Computed values

[SevenNet-0 (machine-learned potential)] LaY₄LuO₉ (Cm): isotropic shear modulus μ (Hill approximation) = 54.03 GPa, VRH Young's modulus = 142.7 GPa, ν (Hill average) = 0.320, polycrystalline longitudinal elastic wave velocity vl = 5.704 km/s, polycrystalline transverse sound velocity = 2.934 km/s, Debye temperature from elastic constants = 402.6 K
[HSE06] Sr2SnBi2 (Immm): calculated energy gap = 0.00 eV
[PET-MAD-S 1.6 (machine-learned potential)] MgCdB4 (Fmmm): cell volume per atom = 10.2 Å³/atom
[WC] RuB (Immm): electronic DOS in a window of about ±0.2 eV centered on the Fermi energy = 0.306 states/eV per atom, Fermi velocity averaged over the Fermi surface = 6.212 10⁵ m/s
[PBEsol] Sc₃CoPt₂ (P4/mmm): density = 9.809 g/cc, mean distance to the closest neighbouring atom = 2.762 Å, lattice parameter a = 3.222 Å, c = 9.521 Å, ⟨d⟩ from the Pt site to its 14 NNs = 2.978 Å
[r²SCAN] ZrTa2Mo2C5 (C2/m), +3% biaxial strain in the (100) plane: longest center-to-vertex distance in the Zr coordination polyhedron = 2.346 Å, lattice strain perpendicular to the (100) planes = -1.649 %
[rev-vdW-DF2] Mo2O2ICl7 (P1), -0.75% biaxial strain in the (100) plane: calculated energy gap = 0.58 eV
[HSE06] AgInSeS (R3m): cell volume per atom = 21.4 Å³/atom
[LDA] PbMn2Cl6 (P-31m): magnetic moment = 1.11 μ_B/atom
[LDA] K₄HgP₂ (R-3m), +1% biaxial strain in the (11-20) plane: conduction-band effective mass = 0.29 m0
[HSE06] C₈H₂₆Al₂N₄ (P-1) (remark: doubtful: it includes the strain energy of another functional's geometry): ΔHf = -0.23 eV atom⁻¹
[HSE06] Sr₂Ca₂Sb₂S (I4/mmm): ΔHf = -1.47 eV atom⁻¹
[HSE06] Ti₃WRu₃Co (P4mm): magnetic moment = 0.24 μ_B/atom
[AM05] MnCu₄Hg₅ (P4/mmm): electronic DOS in a window of about ±0.2 eV centered on the Fermi energy = 0.375 states/eV per atom, spin polarisation near the Fermi level = -23.49 %, max. atomic spin moment ms = 3.880 μ_B
[HSE06] CsCl-type PbSe, at 6 GPa: cell volume per atom = 24.0 Å³/atom; vs observed: PbSe (Fm-3m) at ambient pressure: volume 28.67 Å³/atom (298 K, diffraction)
[r²SCAN+D3(BJ)] AuSnBi (R-3m) (remark: doubtful): c = 26.47 Å